First-principles data

Crystal & Symmetry & Case & experiment & Theory & Remark & Result \\
\hline
orthorhombic CdP2 (cadmium diphosphide) & Pna2_1, no. 33 & -1% axial strain in the [010] direction & - & PBEsol+D3 & - & strain energy 0.428 meV per atom; stress along the uniaxial loading direction (positive for tension) -0.617 GPa \\
rhombohedral In2Al3N2Sb3 & R3m, no. 160 & - & - & PET-OMat-S (machine-learned potential) & - & formation energy 0.11 eV/atom \\
CdHgS2 & R3m & at 1.5 GPa & - & HISS & - & volume per atom 24.7 Å^3/atom \\
orthorhombic Y4S3O4 & Amm2, no. 38 & - & - & r2SCAN & without LO-TO splitting & highest Γ-point phonon frequency 564 cm⁻¹ \\
InMg & P4/mmm & - & volume = 23.03 Å³/atom (diffraction) & r2SCAN & - & volume per atom 22.7 Å^3/atom \\
tetragonal GeZr3O8 & I-42m, no. 121 & in the HfZr3O8 lattice & - & r2SCAN+rVV10 & - & computed VBM–CBM gap 4.45 eV \\
orthorhombic AgSbS2 (silver antimony sulfide) & Pnma, no. 62 & - & AgSbS2 (phase not stated): formation enthalpy = -103 kJ/mol, or -0.267 eV/atom (298 K, EMF) & PBEsol & - & formation energy -0.21 eV/atom \\
Hg2ZnSeTe2 & Cm & - & - & LDA & - & volume per atom 29.6 Å^3/atom \\